Simulation summary

When HfGeO4 (space group Cmmm) is calculated with DFT-PBE, the highest zone-center phonon frequency of the computed cell is 773.7 cm⁻¹.
When a neutral Si_{Ge} center in GeSi2 (space group P-3m1) (in-plane biaxial strain of +1%, (0001) orientation (pseudocubic {111}), 24-atom simulation cell, Si-rich growth conditions) is calculated with DFT (LDA), the formation energy E_f is 0.08 eV.
We ran DFT (LDA) on rutile-type SiO2 and found that its computed maximum bandgap in the neighbourhood of the Fermi energy is 5.673 eV and its computed HOMO-LUMO gap is 5.673 eV. In experiments on it, the optical gap is 8.75 eV (single crystal, 290 K, optical absorption threshold).
When a Cl_{O} center (next to 2 Ti) in TiZrPb2O6 (space group Pmm2) (sublattice concentration 1/24) is calculated with HSEsol (remark: doubtful: the moment doesn't fit the electron count, so bands are partly filled on this k-mesh), the computed maximum bandgap in the neighbourhood of the Fermi energy is 3.125 eV, the computed HOMO-LUMO gap is 0.000 eV, the total spin moment per cell is 0.750 μB and the largest on-site spin moment is 0.189 μB.
We ran DFT-PBEsol on the (010) surface of MgLa2TiO6 (space group P21/c) (8.4 Å film) and found that its electron affinity (EA) is 2.85 eV.
We ran PBE+D3(BJ) on Sn2Mo2Se7S (space group Pm) (remark: doubtful: the cell and its end members may not have kept one structure) and found that its mixing energy relative to SnMoSe4 and SnMoS4 in the P21/m structure is 21.23 meV/atom.
We ran hybrid DFT (HSE06) on the (010) surface of orthorhombic InS (space group Pnnm) (16.0 Å film) (remark: doubtful: the k-mesh, or the interpolation on it, may be too coarse) and found that its work function φ is 4.29 eV.
When a 2D sheet of GeSSe (space group P3m1) (2-layer stack) is calculated with r²SCAN+D3(BJ) (remark: doubtful), the electron affinity (EA) is 5.53 eV.
When a neutral Te vacancy (site 2 of 2) in a sheet of Hf4SeS3Te4 (36-atom cell, from the pure elements) is calculated with DFT (r2SCAN) (remark: doubtful: it includes the strain energy of another functional's geometry), the formation energy E_f is 2.43 eV.
When W5MoC3Si3 (space group P31m) is calculated with SevenNet-0 (machine-learned potential), the formation enthalpy is -0.19 eV per atom.
We ran DFT-PBEsol on a La_{Hf} center in tetragonal HfO2 (+0.5% (001) epitaxial strain, dopant fraction 1/8) and found that its computed maximum bandgap in the neighbourhood of the Fermi energy is 4.625 eV and its computed HOMO-LUMO gap is 0.000 eV. When undoped HfO2 (phase not stated) is measured, the band gap is 5.68 eV.
We ran DFT-PBEsol on the (110) surface of CuSe (space group F-43m) (7.6 Å film) and found that its average DOS within approximately ±0.2 eV of the Fermi level is 0.847 states/eV per atom.